Compound  Space group  Case  Method  Result  experiment
MnTe  P63/mmc  +2.4% biaxial strain in the (0001) plane  PBEsol  average Fermi velocity 3.248 10⁵ m/s; maximum spin magnetic moment on a single atom 3.660 μB; strain energy Es 4.308 meV/atom; average in-plane stress (σxx + σyy)/2 (tensile > 0) 1.640 GPa  MnTe (P63/mmc): ordered moment 4.62 μB (for Mn, at 2 K, by neutron diffraction, on a single crystal)
YAgF4  R-3m  on the lattice of ScAgF4  PBE  calculated Eg (direct) 2.351 eV  -
Hf1 Nb1 O8 V1 Zr1  I4̄  at 4.5 GPa  r2SCAN+D3(BJ)  net spin moment 0.17 μB/atom  -
N8 Si5 Zr1  R3̄m  -  PET-OMat-S (machine-learned potential)  heat of formation -0.87 eV/atom  -
Sr2HfZrO6  Fm-3m  at 5 GPa  LDA  modulus of rigidity (Hill average) 109.7 GPa; aggregate Young's modulus Y (VRH) 278.9 GPa; C11 432.7 GPa; C12 89.24 GPa; C44 80.55 GPa  -
Na5 Rb1 S6  Amm2  +1.5% biaxial strain in the (010) plane  LDA  hole conductivity effective mass (directional harmonic mean) 1.195 m_e; strain energy Es 1.223 meV/atom; average in-plane stress (σxx + σyy)/2 (tensile > 0) 0.721 GPa  -
Bi2S3  -  sheet, on the lattice of Bi2Se3  PBEsol  electron affinity 5.74 eV  -
ScAlO3  C2/m  +1.6% biaxial strain in the (001) plane, other dimensions held  MACE-MPA-0 (machine-learned potential)  strain energy Es 6.962 meV/atom; average in-plane stress (σxx + σyy)/2 (tensile > 0) 5.826 GPa  -
Bi1 Ga1 Ni2  Pmc2₁  +1.2% uniaxial strain along [001]  PBEsol  calculated energy band gap 0.00 eV  -
RbCuF3  Pm-3m  -  PET-OMat-S (machine-learned potential)  modulus of rigidity (Hill average) 32.18 GPa; aggregate Young's modulus Y (VRH) 83.62 GPa; C11 105.2 GPa; C12 51.59 GPa; C44 36.37 GPa  -
Rh1 Ru3  Pm3̄m  +3% biaxial strain in the (110) plane  optB86b-vdW  mean density of states in a window of roughly ±0.2 eV centred on EF 1.080 states/eV per atom; average Fermi velocity 5.619 10⁵ m/s; strain energy Es 47.55 meV/atom; average in-plane stress (σxx + σyy)/2 (tensile > 0) 17.92 GPa  -
SnHfSi2O8  Imm2  -  r2SCAN  volume per atom 10.1 Å³/atom  -